According to MACE-MPA-0 (machine-learned potential), ZnHgHf₂O₆ (R3̄, No. 148) ((2+2) SL) has an incompressibility of 175 GPa.
At the PET-OMat-S (machine-learned potential) level, Nb₂AsP (Imm2, No. 44) shows a mean atomic volume of 17.0 Å^3/atom.
At the PBE+D3(BJ) level, a nanosheet of SnSiCS (bilayer, parallel stacking, Sn over S) shows a cell parameter a of 3.480 Å, an average nearest-neighbour interatomic distance of 2.010 Å, a geometric thickness (center to center of the outermost atoms) of 11.77 Å and an interlayer separation d (center to center) of 7.857 Å.
According to PET-OMat-S (machine-learned potential), FeNiSeTe (P6̄m2, No. 187) ((2+2) SL) has a mean atomic volume of 17.6 Å^3/atom.
At the revTPSS level, In₄AsPSb₂ (Pc, No. 7) ((2+2) SL) (remark: doubtful: it includes the strain energy of another functional's geometry) shows a formation enthalpy of -0.06 eV/atom.
At the GGA-PBEsol level, otavite (CdCO3) (R-3c) shows a mean atomic volume of 11.5 Å^3/atom. When it is measured, the volume is 11.39 Å³/atom (diffraction).
At the PET-OMat-S+D3(BJ) (machine-learned potential) level, 2H-WSe₂ shows a mean atomic volume of 20.0 Å^3/atom. Experimentally, WSe2 (P63/mmc) has a volume of 20.26 Å³/atom (diffraction).
According to r²SCAN, Zr₂S₂TeSe (P3m1, No. 156) has an electronic density of states near the Fermi level (within about 0.4 eV) of 0.152 states/eV per atom.
According to LDA, a sheet of PbI2 (two layers, turned 180°, I over a deeper I) has a theoretical VBM–CBM gap of 2.28 eV.
At the GGA-PBEsol level, Mn₂CoNiSi₂ (P3̄m1, No. 164) ((2+2) SL) shows a mean atomic volume of 11.0 Å^3/atom.
At the SCAN level, Re₆GaIr (P4/mmm, No. 123) ((1+1) SL) (remark: doubtful: it includes the strain energy of another functional's geometry) shows a formation enthalpy of 0.09 eV/atom.
According to LDA (VWN), VCo₂Sn (Fm3̄m, No. 225) has a net magnetic moment μ of 0.64 μ_B/atom. Experiment gives it a saturation moment per atom of 0.302 μB (L2_1 Heusler).
According to r²SCAN, a nanosheet of CdI₂ (bilayer, 0° twist, I over deeper-lying I) has an electron affinity of 3.78 eV.
At the GGA-PBEsol level, TaGa3 (I4/mmm) (remark: doubtful: it includes the strain energy of another functional's geometry) shows a formation enthalpy of -0.23 eV/atom.
According to PBE+D3(BJ), SnPtSSeTe₂ (P3m1, No. 156) ((2+2) SL) has a mean atomic volume of 23.8 Å^3/atom.
According to PET-MAD-S 1.6 (machine-learned potential), ZrMoN₂ (P6̄m2, No. 187) has a formation enthalpy of -1.07 eV/atom.